Calculations on Mo (pressurized to 2 GPa) with r2SCAN yield a computed bandgap of 0.0 eV. In experiments on Mo (Im-3m) at ambient pressure, the band gap is 0 eV (a metal, no gap).
With MACE-MPA-0 (machine-learned potential), we obtain for full-Heusler Co2MnGa (uniaxial strain ∥ [110]: +0.75%) a strain-induced change in total energy of 0.507 meV/atom and a longitudinal stress in uniaxial tension (+) or compression (−) of 1.835 GPa.
Calculations on InNa3O2 (space group Pmmm, No. 47) with revPBE yield an E_form of -0.9 eV atom⁻¹.
Calculations on Ni2CoIn3 (space group Cmmm, No. 65) with r2SCAN yield an E_form of -0.1 eV atom⁻¹.
With PBEsol, we obtain for TiRuIrAl (space group P4mm) (remark: without LO-TO splitting) a maximum zone-center phonon frequency (no LO-TO splitting) of 408 cm⁻¹.
Calculations on Hf2Ta3C5 (space group R-3m, No. 166) with PET-MAD-S 1.6 (machine-learned potential) yield a bulk modulus B0 of 246 GPa.
With PBE+D3(BJ), we obtain for CuAu-ordered In0.5Ga0.5Sb (space group P-4m2, No. 115) a cell volume per atom of 32 Å³ per atom.
Calculations on NaLaZr2O6 (space group Imm2, No. 44) (applied [010]–[001] shear of +5.4%) with PBE yield a computed bandgap of 3.6 eV.
With PBE, we obtain for wurtzite GaP an electron band mass of 0.18 mₑ. In the lab, GaP (F-43m) shows an electron mass of 0.25 m_e (n-type, cyclotron mass, B along [100], pulsed-field cyclotron resonance).
Calculations on ordered AlP0.5As0.5 (space group R3m, No. 160) with HSE06@PBE yield a computed Eg (direct) of 3.007 eV.
With PET-MAD-S 1.6+D3(BJ) (machine-learned potential), we obtain for BaCa2F6 (space group P-3m1) (P-3m1 order with 33% unlike pairs) a cell volume per atom of 15 Å³ per atom.
With HSE06@PBE, we obtain for W2MoO9 (space group P-3m1) (-1.6% uniaxial strain along [0001]) a computed Eg (direct) of 2.155 eV.